Calculated properties

1. Fe2Zn3 in I4/mmm: r²SCAN average energy of a set of vacancies 0.66 eV
2. tausonite (strontium titanate), (0 0 1) slab: r²SCAN+U+rVV10 γ_surf 1.46 J m-2
3. hexagonal AgAuAl2O4 in P-6m2: DD-r²SCANH with spin-orbit coupling offset of the lowest direct gap above the band gap computed with DD-r²SCANH 1.23 eV
4. orthorhombic Sb2Se3 in Pnma, (100) surface: r²SCAN+rVV10 γ_surf 0.21 J m-2
5. Co2GeO4 in Fd-3m: HSE06 calculated band gap 3.10 eV; vs experimental value: band gap 3.16 eV (diffuse reflectance)
6. tetragonal CsRbS in P4/nmm: r²SCAN+rVV10 K0 18 GPa
7. rhombohedral RbCd(NO2)3 in R3: r²SCAN+rVV10 cell volume per atom 13.6 Å3/atom; vs experimental value: volume 14.11 Å³/atom (diffraction)
8. tetragonal ordered ZnTe0.2Se0.8 in I-4: HSE06 calculated direct gap Eg^dir 2.38 eV
9. rhombohedral BaPb3Bi in R3m: r²SCAN cell volume per atom 38.7 Å3/atom
10. orthorhombic Rb16CoFe15F48 in Fmmm: r²SCAN+U maximum local moment m_max 3.44 Bohr magnetons, μ0M 0.01 T, energetic preference for ferromagnetism over the lowest-lying alternative ordering -33 meV per magnetic atom
11. tetragonal BaMg2F6 in P4/mmm: r²SCAN, harmonic lowest optical phonon frequency ω_opt(Γ) in r2SCAN (< 0 if imaginary) 120 cm⁻¹, highest Γ-point phonon frequency without LO-TO splitting (r2SCAN) 644 cm⁻¹, softest cell-doubling zone-boundary phonon in r2SCAN (imaginary frequencies given as negative) 31 cm⁻¹, most negative vibrational frequency with the r2SCAN meta-GGA (0 if all frequencies are real) 0 cm⁻¹, ω_max (r2SCAN) 702 cm⁻¹, mean phonon wavenumber at the r²SCAN level 269 cm⁻¹
12. monoclinic TiGeTe6 in C2/m: r²SCAN+rVV10 ΔEf -0.34 eV per atom
13. monoclinic Ag16BiIn15Se16S16(2 0 -3) slab in C2: r²SCAN γ_surf 0.37 J m-2
14. rhombohedral ZrTaC2(10-14) slab in R-3m: r²SCAN O adsorption energy (r2SCAN) -0.045 eV
15. Pb2HfZrO6 in R3, (01-15) surface: r²SCAN γ_surf 1.12 J m-2
16. monoclinic zinc phosphorus triselenide (Zn2P2Se6) in C2/m: r²SCAN+rVV10 net magnetic moment μ 0.00 μB per atom
17. CaPtGa4 in Cmcm: r²SCAN+rVV10 modulus of rigidity 42 GPa, Young modulus 108 GPa
18. rhombohedral ordered Mg0.5Zn0.5Te0.5Se0.5 in R3m: r²SCAN+rVV10 flatness of the Wulff polyhedron 1.04, sphericity (Wulff construction) 0.90
19. orthorhombic strontium bromide iodide (SrIBr) in Pnma, (1 0 3) slab: r²SCAN+rVV10 γ_surf 0.30 J m-2
20. triclinic Ni6O7 in P-1, face: (-1 2 1): r²SCAN proportion of the equilibrium particle surface occupied by the dominant facet type 36 %, flatness of the Wulff polyhedron 1.11, sphericity (Wulff construction) 0.82
21. Tl2ZnSnTe4 in I-42m, (110) surface: r²SCAN (remark: may be polar) γ_surf 0.42 J m-2
22. rhombohedral Sc8ZrN6 in R-3, C interstitial defect: r²SCAN interstitial carbon binding energy 2.05 eV, excess volume of the cell with one added C atom over the pristine cell -0.1 Å³, difference in total cell magnetic moment (with minus without one interstitial C atom) 0.00 Bohr magnetons
23. cubic Ti7WCo16Ge8 in Fm-3m: r²SCAN cell volume per atom 12.3 Å3/atom
24. triclinic Mn13Fe2(0 0 1) slab in P-1: r²SCAN γ_surf 1.58 J m-2